| crystal | symmetry | case | functional | remark | result | experiment |
|---|---|---|---|---|---|---|
| RuHfN2 | #164 | - | DFT (PBEsol) | - | V/N 10.8 Å³ per atom | - |
| ordered W0.5Mo0.5S2 | #6 | -0.5% (001) biaxial strain | PBE+D3(BJ) | - | static dielectric constant 12.4 | - |
| Cr3B4 | #71 | - | DFT (PBE) | - | V/N 8.0 Å³ per atom | volume = 8.20 Å³/atom (diffraction) |
| Sn2LaKO6 | #123 | (001)-plane biaxial strain: +2.4%, cell clamped out of plane | PET-OMat-S (machine-learned potential) | - | strain-induced change in total energy 15.33 meV/atom; average in-plane normal stress (+ tensile, − compressive) 6.902 GPa | - |
| NiIrCu | I4mm | at 3 GPa | DFT (r2SCAN) | - | cell parameter a 2.626 angstrom; lattice parameter c 10.53 angstrom; mass density 14.39 g cm⁻³; nearest-neighbor distance averaged over all atoms 2.509 angstrom; average nearest-neighbor distance at the 12-coordinate Ir site 2.597 angstrom | - |
| ZnCd2PbSe4 | #156 | at 1.5 GPa | DFT (PBE) | - | cell parameter a 4.246 angstrom; lattice parameter c 15.02 angstrom; mass density 5.759 g cm⁻³; nearest-neighbor distance averaged over all atoms 2.616 angstrom; distance from zinc to the closest atom in its first coordination shell 2.498 angstrom; longest Zn bond length in the first coordination shell 2.534 angstrom | - |
| AlGa5As6 | #156 | - | AM05 | - | calculated smallest direct gap 0.569 eV | - |
| Al2YLaO6 | #155 | ε = +1% along [0001], all other strain components zero | SevenNet-l3i5+D3(BJ) (machine-learned potential) | - | strain-induced change in total energy 1.173 meV/atom; uniaxial stress (tension positive) 3.508 GPa | - |
| Sn3MoS8 | #166 | -2.4% (11-20) biaxial strain | MACE-MPA-0 (machine-learned potential) | - | V/N 22.5 Å³ per atom | - |
| Mn6Ti2B5 | #166 | - | DFT (PBE) | - | cell parameter a 5.723 angstrom; lattice parameter c 13.88 angstrom | - |
| InGa3Se3S | P3m1 | +2% biaxial strain in the (0001) plane | r²SCAN+D3(BJ) | - | V/N 25.5 Å³ per atom | - |
| NbSSe | - | freestanding sheet | DFT (PBEsol) | - | nearest-neighbor distance averaged over all atoms 2.495 angstrom; vertical distance between the top and bottom atoms 3.326 angstrom; cell parameter a 3.361 angstrom; b-axis length 5.836 angstrom; average nearest-neighbor distance at the 6-coordinate Nb site 2.525 angstrom | - |
| SnCd2 | #194 | at 6 GPa | DFT (PBE) | - | V/N 22.6 Å³ per atom | - |
| TaFeBa2O6 | #123 | ε = -4.5% along [110], all other strain components zero | DFT (PBEsol) | not the ground state | net magnetic moment μ 0.37 μB/atom | - |
| InS | #225 | same cell size and shape as GdS | DFT (PBE) | - | density of states within about 0.4 eV of the Fermi energy 0.424 states/eV per atom | - |
| Cd3SeTe2 | C2/m | - | DFT (r2SCAN) | - | calculated bandgap 0.00 eV | - |
| MoW2S9 | #65 | - | DFT (r2SCAN) | - | cell parameter a 9.066 angstrom; b-axis length 15.70 angstrom; lattice parameter c 4.658 angstrom; mass density 3.768 g cm⁻³; nearest-neighbor distance averaged over all atoms 2.331 angstrom; distance from molybdenum to the closest atom in its first coordination shell 2.329 angstrom | - |
| ZrPbO3 | #140 | - | CHGNet 0.3.0 (machine-learned potential) | - | V/N 14.6 Å³ per atom | ZrPbO3 (Pbam): volume = 14.25 Å³/atom (300 K, diffraction) |
| Li3SbO4 | I4/mmm | - | DFT (PBEsol) | - | V/N 9.2 Å³ per atom | Li3SbO4 (P2/c): volume = 9.49 Å³/atom (293 K, diffraction) |
| TaBe12 | #139 | +4.5% (100) biaxial strain | RPBE | - | density of states within about 0.4 eV of the Fermi energy 0.200 states/eV per atom | - |
| VTaO5 | #6 | at 6 GPa | DFT (r2SCAN) | - | calculated smallest direct gap 1.582 eV | - |
| ordered LiAl0.25Ga0.75O2 | #1 | -2.4% (001) biaxial strain | DFT (r2SCAN) | - | V/N 10.3 Å³ per atom | - |
| Zn3STe2 | #156 | - | Stillinger-Weber (force field) | - | modulus of rigidity (Hill average) 31.94 GPa; Young's modulus (Voigt–Reuss–Hill average) 84.91 GPa; elastic constant C11 147.5 GPa; elastic constant C12 72.37 GPa; elastic constant C13 51.72 GPa; elastic constant C33 112.0 GPa | - |
| CsCl-type TiBe | - | - | revTPSS | - | V/N 12.4 Å³ per atom | - |
| 4H-SiC | P63mc | +1.5% biaxial strain in the (0001) plane | DFT (r2SCAN) | - | V/N 10.7 Å³ per atom | unstrained SiC (24-layer polytype, R3m): volume = 10.37 Å³/atom (diffraction) |
| GdNaO2 | #141 | - | r²SCAN0 | - | highest spin moment of any atom 6.911 μ_B | - |
| SnInAg2 | #156 | -1.6% (0001) biaxial strain | DFT (PBEsol) | - | V/N 20.6 Å³ per atom | - |
| Pd2Gd2Ge | #43 | - | PBE+U | - | highest spin moment of any atom 7.020 μ_B | - |
| WSeO6 | P4mm | - | DFT (PBEsol) | - | modulus of rigidity (Hill average) 67.34 GPa; Young's modulus (Voigt–Reuss–Hill average) 165.8 GPa; elastic constant C11 320.9 GPa; elastic constant C12 122.0 GPa; elastic constant C13 71.47 GPa; elastic constant C33 67.85 GPa | - |
| Cs2Te | #225 | - | PET-OMAD-S+D3(BJ) (machine-learned potential) | - | relative energy E_rel (reference: P63/mmc structure) 44.15 meV/atom | - |
| ordered Sn0.5Ge0.25Si0.25O2 | #156 | - | DFT (PBEsol) | - | V/N 23.2 Å³ per atom | - |
| ordered Ga0.625Al0.375N | #8 | uniaxial [001] strain of +1% | DFT (PBEsol) | - | average electron effective mass 0.22 m0 | - |